DFT results

hexagonal YTeF (P63mc) (keeping the YSeF lattice) was studied in WC, where its calculated minimum direct band gap equals 1.627 eV.

Within MS0, beta-TaNO (P21/c) is found to have a calculated minimum direct band gap of 2.418 eV. Measurements on it find a smallest direct gap of 2.67 eV (powder, optical).

Within HISS, rhombohedral LuAgSSe (R-3m) (under biaxial strain of +1.5% in the (11-20) plane) is found to have a calculated minimum direct band gap of 2.705 eV.

Within r2SCAN0, tetragonal Al3P2Bi (P-4m2) is found to have a calculated minimum direct band gap of 1.608 eV.

Within rMS-RPBEl, cubic rubidium mercury telluride (Rb2HgTe) (Fm-3m) (keeping the K2HgTe lattice) is found to have a calculated minimum direct band gap of 2.312 eV.

wolframite-type scandium niobate (P2/c) (-1% strain applied along the [001] axis) was studied in r2SCAN+SOC, where its calculated minimum direct band gap equals 4.085 eV. In experiments on unstrained ScNbO4 (monoclinic wolframite-type, P2/c), the band gap is 4.8 eV (powder, UV-vis diffuse reflectance).

Within HSE06, orthorhombic Sc2Se2Te (Immm) (under biaxial strain of +1% in the (100) plane) is found to have a calculated minimum direct band gap of 2.127 eV.

Within HISS, Ra2MgF6 (I4/mmm) (on the lattice of Ba2MgF6) is found to have a calculated minimum direct band gap of 9.965 eV.

Within OFR2, tetragonal Al3AsSb2 (P-4m2) is found to have a calculated minimum direct band gap of 0.936 eV.

orthorhombic MgCdZn4Se2Te4 (C222) (strained +3.6% in shear between [100] and [010]) was studied in DD-RSH-CAM, where its calculated minimum direct band gap equals 2.347 eV.

Within HSE06, KMg4Sb3 (R-3m) is found to have a calculated minimum direct band gap of 1.372 eV.

Within r2SCAN+rVV10, Ba2AgP (R-3m) is found to have a calculated minimum direct band gap of 0.967 eV.

Y2O2Te (I4/mmm) (+1.6% uniaxial strain along [100]) was studied in HSE06, where its calculated minimum direct band gap equals 2.880 eV, its E_strained − E_unstrained equals 2.613 meV atom⁻¹ and its uniaxial stress (+ tensile, − compressive) equals 2.827 GPa.

orthorhombic lead(II) oxide (Imm2) (under biaxial strain of +1.6% in the (001) plane) was studied in HSE06, where its calculated minimum direct band gap equals 2.414 eV. Measurements on unstrained PbO (P4/nmm) find a smallest direct gap of 2.84 eV (300 K, optical absorption).

Within r2SCAN, Sr2Cu2HfSe5 (C2/m) is found to have a calculated minimum direct band gap of 0.508 eV.

tetragonal ordered Mg0.8Zn0.2Se (I-4m2) was studied in r2SCAN+rVV10, where its calculated minimum direct band gap equals 2.800 eV.